Calculated properties

According to rigid-ion Morse (force field), ZrTiO4 [C2] (-3% biaxial strain in the (001) plane) has an average volume per atom of 12.6 Å3/atom.
According to HSE06, Pt2SnPb [P-6m2] has an average volume per atom of 21.0 Å3/atom.
According to vdW-DF3-opt1, SnHgAg2S4 [I-42m, No. 121] has an average volume per atom of 24.2 Å3/atom.
In experiments on SrSiO3 (C2/c), the volume is 14.87 Å³/atom (293 K, diffraction). According to rigid-ion Morse (force field), SrSiO3 (strontium metasilicate) [Pm-3m, No. 221] has an average volume per atom of 10.5 Å3/atom.
Experimentally, unstrained PtSi (Pnma) has a volume of 14.79 Å³/atom (diffraction). At the mBEEF level, orthorhombic platinum silicide [Pnma, No. 62] (-1.5% (100) biaxial strain) shows an average volume per atom of 14.4 Å3/atom.
At the HISS level, LaScAsTe [R3m] shows an average volume per atom of 26.9 Å3/atom.
According to MS-B86bl, Sc4As3S [Cmmm, No. 65] has an average volume per atom of 20.2 Å3/atom.
At the PBEsol level, Mn3Co4Ge [I4/mmm] (+1.6% biaxial strain in the (100) plane) shows an average volume per atom of 11.4 Å3/atom.
At the HSE06 level, Hg3ZnSSeTe2 [Cm, No. 8] shows an average volume per atom of 29.7 Å3/atom.
Experimentally, AgInS2 (I-42d) has a volume of 24.16 Å³/atom (diffraction). At the CHGNet 0.3.0 (machine-learned potential) level, chalcopyrite silver indium sulfide [I-42d, No. 122] shows an average volume per atom of 25.3 Å3/atom.
According to PET-OMAD-S (machine-learned potential), YNaAs2O7 [C2, No. 5] (-2% uniaxial strain parallel to [100]) has an average volume per atom of 14.5 Å3/atom.
At the PBEsol level, GaAgSc [Amm2, No. 38] shows an average volume per atom of 17.9 Å3/atom.
At the optB86b-vdW level, InAuPt2 [P4/mmm, No. 123] shows an average volume per atom of 16.9 Å3/atom.
At the PBEsol level, TlO3Cl [R3m] shows an average volume per atom of 16.8 Å3/atom.
According to AM05, AlGa4Sb4As [I-4m2, No. 119] has an average volume per atom of 27.7 Å3/atom.
In experiments on Cu3N (Pm-3m), the volume is 13.87 Å³/atom (diffraction). According to PET-OMat-S (machine-learned potential), Cu3N (copper nitride) [P6_322, No. 182] has an average volume per atom of 11.1 Å3/atom.
At the rigid-ion Morse (force field) level, Zn3Sr2BaO6 [C2, No. 5] (at a pressure of 1.5 GPa) shows an average volume per atom of 15.6 Å3/atom.
At the r2SCAN+rVV10 level, Ga2CoRu [P4/mmm, No. 123] shows an average volume per atom of 12.5 Å3/atom.
At the HSE06 level, Zr2S [P63/mmc] shows an average volume per atom of 20.1 Å3/atom.
According to r2SCAN, Mo2V3TiC3 [P3m1, No. 156] has an average volume per atom of 11.7 Å3/atom.
At the rSCAN level, LiN3 (lithium azide) [C2/m, No. 12] shows an average volume per atom of 10.5 Å3/atom.
At the SevenNet-l3i5+D3(BJ) (machine-learned potential) level, cubic double perovskite BiLuBa2O6 shows an average volume per atom of 15.7 Å3/atom.
At the r2SCAN+SOC level, Ga2Al2SrBaO8 [P-3, No. 147] (-0.5% (0001) biaxial strain) shows an average volume per atom of 14.0 Å3/atom.
At the r2SCAN level, InIrFeHf [F-43m, No. 216] shows an average volume per atom of 15.9 Å3/atom.
At the PBEsol level, In2AuSrGe [I4mm, No. 107] shows an average volume per atom of 24.1 Å3/atom.
At the PET-MAD-S 1.6 (machine-learned potential) level, Pt3Ag3Y2P2 [Fmm2, No. 42] shows an average volume per atom of 18.5 Å3/atom.
According to r2SCAN+D3(BJ)-ATM, AlTa [P-6m2, No. 187] has an average volume per atom of 16.9 Å3/atom.
At the HSE06 level, AgNaC2 [P4/mmm, No. 123] shows an average volume per atom of 19.1 Å3/atom.
At the LDA level, GaAlIn2N3As [Pm, No. 6] shows an average volume per atom of 15.2 Å3/atom.
According to EAM (force field), Pd5Mg [Cmmm, No. 65] has an average volume per atom of 15.6 Å3/atom.
According to PBEsol, CdAg4N2 [R-3m, No. 166] has an average volume per atom of 16.3 Å3/atom.
According to HSE06, SnGe2 [P-3m1, No. 164] (+0.5% (0001) biaxial strain) has an average volume per atom of 27.1 Å3/atom.